- AgZn2 intermetallic (I4/mcm, No. 140): SevenNet-0 (machine-learned potential) (remark: without LO-TO splitting) highest zone-center phonon 208 cm⁻¹
- fluorite-type PtAl2 (Fm-3m, No. 225), ε_biax = +3% in the (110) plane: GGA-PBEsol (remark: without LO-TO splitting) highest zone-center phonon 297 cm⁻¹
- fluorite-type NbH2 (Fm-3m): PET-OMAD-S (machine-learned potential) (remark: without LO-TO splitting) highest zone-center phonon 1283 cm⁻¹
- B1 NaI: PET-OMAD-S (machine-learned potential) (remark: without LO-TO splitting) highest zone-center phonon 113 cm⁻¹; vs experiment: NaI (Fm-3m): highest zone-centre phonon 115 cm⁻¹ (film, far-infrared transmission)
- HfRuPtSi2 (hafnium ruthenium platinum silicide) (I-4m2, No. 119): r2SCAN meta-GGA (remark: without LO-TO splitting) highest zone-center phonon 571 cm⁻¹
- beta-Sn (I41/amd, No. 141), ε_biax = +1.5% in the (001) plane: GGA-PBE (remark: without LO-TO splitting) highest zone-center phonon 109 cm⁻¹; vs experiment: Sn (β-Sn, I41/amd): highest zone-centre phonon 126.6 cm⁻¹ (Γ5 mode, zero-pressure value of fit to pressure data, Raman spectroscopy)
- TiSiC2 (P-4m2, No. 115): PET-OMAD-S (machine-learned potential) (remark: without LO-TO splitting) highest zone-center phonon 747 cm⁻¹
- Pd2Si (P-62m): GGA-PBEsol (remark: without LO-TO splitting) highest zone-center phonon 370 cm⁻¹
- CaBe2P2 (calcium beryllium phosphide) (P-3m1, No. 164): GGA-PBEsol (remark: without LO-TO splitting) highest zone-center phonon 522 cm⁻¹
- CsCl-type TiRu: MACE-MPA-0 (machine-learned potential) (remark: without LO-TO splitting) highest zone-center phonon 209 cm⁻¹
- WSi3C4 (P3m1, No. 156): GGA-PBEsol (remark: without LO-TO splitting) highest zone-center phonon 831 cm⁻¹
- NiAs-type SnCu (P63/mmc, No. 194), at 4 gigapascals: SevenNet-l3i5 (machine-learned potential) (remark: without LO-TO splitting) highest zone-center phonon 220 cm⁻¹
- breithauptite (NiSb) (P63/mmc, No. 194): GGA-PBEsol (remark: without LO-TO splitting) highest zone-center phonon 264 cm⁻¹
- TiTa2NbC4 (titanium tantalum niobium carbide) (I-4m2, No. 119): PET-OMAD-S (machine-learned potential) (remark: without LO-TO splitting) highest zone-center phonon 658 cm⁻¹
- PdAgSn2 (P-3m1): PET-OMat-S (machine-learned potential) (remark: without LO-TO splitting) highest zone-center phonon 169 cm⁻¹
- KAuF6 (potassium gold fluoride) (R-3m, No. 166): GGA-PBEsol (remark: without LO-TO splitting) highest zone-center phonon 620 cm⁻¹
- rocksalt KI: DFT-LDA (remark: without LO-TO splitting) highest zone-center phonon 115 cm⁻¹; vs experiment: KI (Fm-3m): highest zone-centre phonon 101 cm⁻¹ (film, far-infrared transmission)
- HfRuNiSi2 (hafnium ruthenium nickel silicide) (I-4m2, No. 119): GGA-PBEsol (remark: without LO-TO splitting) highest zone-center phonon 547 cm⁻¹
- HfWRuC (P-6m2): PET-OMAD-S (machine-learned potential) (remark: without LO-TO splitting) highest zone-center phonon 649 cm⁻¹
- CsCl-type PdMg (Pm-3m, No. 221): GGA-PBEsol (remark: without LO-TO splitting) highest zone-center phonon 250 cm⁻¹
- rocksalt CsI: DFT-LDA (remark: without LO-TO splitting) highest zone-center phonon 72 cm⁻¹; vs experiment: CsI (Pm-3m): highest zone-centre phonon 63.7 cm⁻¹ (give or take 1.7)
- L12 ScGa3 (Pm-3m, No. 221), ε_biax = -0.75% in the (111) plane: PET-OMAD-S (machine-learned potential) (remark: without LO-TO splitting) highest zone-center phonon 253 cm⁻¹
- Pb2MgSe2Te (I4/mmm, No. 139): PET-MAD-S 1.6 (machine-learned potential) (remark: without LO-TO splitting) highest zone-center phonon 170 cm⁻¹
- Pt5GaP (platinum gallium phosphide) (P4/mmm, No. 123): GGA-PBEsol (remark: without LO-TO splitting) highest zone-center phonon 364 cm⁻¹
- rock-salt YAs (Fm-3m): r2SCAN meta-GGA (remark: without LO-TO splitting) highest zone-center phonon 176 cm⁻¹
- Ga2AlSb3 (gallium aluminum antimonide) (I-4m2, No. 119): GGA-PBEsol (remark: without LO-TO splitting) highest zone-center phonon 327 cm⁻¹
- CaTiO3 (R-3): GGA-PBEsol (remark: without LO-TO splitting) highest zone-center phonon 690 cm⁻¹
- hcp Cd (P63/mmc, No. 194), at 1 gigapascals: GGA-PBEsol (remark: without LO-TO splitting) highest zone-center phonon 99 cm⁻¹
- Pt2Si (platinum silicide) (I4/mmm, No. 139): GGA-PBEsol (remark: without LO-TO splitting) highest zone-center phonon 341 cm⁻¹
- antifluorite Rb2S (Fm-3m, No. 225), ε_biax = +2.4% in the (110) plane: GGA-PBEsol (remark: without LO-TO splitting) highest zone-center phonon 146 cm⁻¹
- TaV2CN2 (P3m1): GGA-PBEsol (remark: without LO-TO splitting) highest zone-center phonon 719 cm⁻¹
- Tl3TaSe4 (thallium tantalum selenide) (I-43m, No. 217): GGA-PBEsol (remark: without LO-TO splitting) highest zone-center phonon 273 cm⁻¹